Computed values

formula & space group & case & theory & remark & result & measured \\
\hline
trigonal SrZn2Sb2 & P-3m1 & - & PBEsol & - & volume 26.2 Å³/atom & volume 27.06 Å³/atom (diffraction) \\
tetragonal ordered Ba0.5Sr0.5HfO3 & P4/mmm & (001)-plane biaxial strain: +1.5% & HSE06@PBE & - & theoretical smallest direct gap 5.605 eV & - \\
orthorhombic ordered Sc0.75Al0.25N & Cmmm & - & MACE-MPA-0+D3(BJ) (machine-learned potential) & - & formation energy -1.87 eV/atom & - \\
Nb3Mo3AgAl & Pmm2 & +2.4% uniaxial strain along [010] & r2SCAN & - & density of states within about 0.2 eV of the Fermi level 1.013 states/eV per atom; energy relative to the unstrained cell 7.586 meV/atom; uniaxial stress, positive in tension 6.285 GPa & - \\
Lu2SiGe & Pmn21 & - & LDA & - & density of states within about 0.2 eV of the Fermi level 0.404 states/eV per atom & - \\
orthorhombic La2Mn3Al9 & Cmcm & - & PBE & - & formation energy -0.30 eV/atom & - \\
trigonal SnBrI & P3m1 & - & rev-vdW-DF2 & - & density 4.838 g/cm³; mean distance to the nearest neighbour 3.080 Å; lattice constant a 4.410 Å; lattice constant c 6.633 Å; mean distance from the Sn site to its 6 nearest neighbours 3.107 Å & - \\
trigonal GaInAsBi & P3m1 & - & MACE-MPA-0 (machine-learned potential) & - & bulk modulus 42 GPa & - \\
B2 MgAu & Pm-3m & +3% biaxial strain in the (111) plane & PET-OMat-S (machine-learned potential) & without LO-TO splitting & highest zone-center phonon frequency 202 cm-1 & - \\
orthorhombic GeSi2O6 & C222 & at 3 gigapascals & HSE06 & - & theoretical smallest direct gap 6.705 eV & - \\
hexagonal CoVN2Cl2 & P-6m2 & - & MACE-MPA-0 (machine-learned potential) & doubtful: it includes the strain energy of another functional's geometry & formation energy -0.20 eV/atom & - \\
orthorhombic ordered Mg0.75Zn0.25S0.75Se0.25 & Pmm2 & (001)-plane biaxial strain: -1% & PBEsol & - & lattice constant a 3.942 Å; lattice constant b 7.957 Å; lattice constant c 5.693 Å; density 2.914 g/cm³; mean distance to the nearest neighbour 2.404 Å; shortest distance from S to its first shell of neighbours 2.340 Å & - \\
tetragonal NiCu2Zn & P4/mmm & - & PBE & without LO-TO splitting & highest zone-center phonon frequency 244 cm-1 & - \\
monoclinic LaLuTa2O8 & C2 & ε_biax = +2% in the (001) plane, all other strains zero & HSE06@PBE & - & theoretical smallest direct gap 5.994 eV & - \\
orthorhombic NiAg2Al5 & Pmm2 & - & PBE & - & density of states within about 0.2 eV of the Fermi level 0.358 states/eV per atom & - \\
trigonal CoIr2Si6 & P-3m1 & -2% uniaxial strain parallel to [1-100] & PBE & - & volume 14.7 Å³/atom & - \\